DFT results

Compound  Symmetry  System  measured  Functional  Remark  Volume [Å³ per atom]
LuAgSSe  R$\bar{3}$m, #166  -3% (11$\bar{2}$0) biaxial strain  -  PET-MAD-S 1.6 (machine-learned potential)  -  22.1
Ba$_3$Ca  Fm$\bar{3}$m, #225  -  -  AM05  -  55.1
ErZrTi$_2$P$_2$  I4mm, #107  -  -  HSE06  doubtful  17.6
MoAl3  P63/mmc  -  MoAl3 (Cm): volume 15.11 Å³/atom (diffraction)  vdW-DF3-opt2  -  15.2
Ta$_2$NbB$_4$  Immm, #71  -  -  r2SCAN  -  10.4
RbCdYBrCl$_5$  P1, #1  -  -  PET-MAD-S 1.6 (machine-learned potential)  -  33.7
Si$_7$Ge$_9$  P3m1, #156  -  -  PBEsol  -  21.4
BaCdSe$_2$  P6$_3$/mmc, #194  -  -  r2SCAN  -  28.9
zinc aluminum telluride  P$\bar{4}$2m, #111  -  -  LDA  -  28.7
strontium dialuminate  C2/c, #15  -  volume 13.03 Å³/atom (diffraction)  rigid-ion Morse (force field)  -  12.5
RhAlI$_6$  C2, #5  -  -  rVV10  -  34.4
hR24-WB3  R-3m  -  -  LDA  -  9.0
WPt$_2$  Immm, #71  +2% (001) biaxial strain  -  PET-OMAD-S (machine-learned potential)  -  15.4
TaMo$_5$  Cmmm, #65  -  -  PBEsol  -  15.7
gadolinium hexaboride  Pm$\bar{3}$m, #221  -  volume 9.93 Å³/atom (diffraction)  r2SCAN  -  9.9
In2Ga3As4Sb  R3m  -  -  SG4  -  25.9
caesium hexachloroniobate(V)  R$\bar{3}$, #148  external pressure of 6 GPa  -  PET-MAD-S 1.6 (machine-learned potential)  -  23.6
Mg2CdHg4Se7  R3m  -  -  r2SCAN  -  28.5
beryllium monoxide  I4/m, #87  -  BeO (P63mc): volume 6.90 Å³/atom (diffraction)  HSE06  -  7.9
Li5AgIn2Al4Se12  I-4  -  -  r2SCAN+D3(BJ)  -  24.0
CdZn$_7$Se$_2$Te$_6$  Pmm2, #25  -0.8% (010) biaxial strain  -  PBEsol  -  26.9
CsCl-type LiPd  -  +1% (111) biaxial strain  unstrained LiPd (Pm-3m): volume 13.19 Å³/atom (diffraction)  HSE06  -  13.3
Rh$_3$Ir  Pm$\bar{3}$m, #221  +3% uniaxial deformation along [001]  -  r2SCAN  -  14.0
AgSnSb  F$\bar{4}$3m, #216  -  -  PBEsol  -  25.4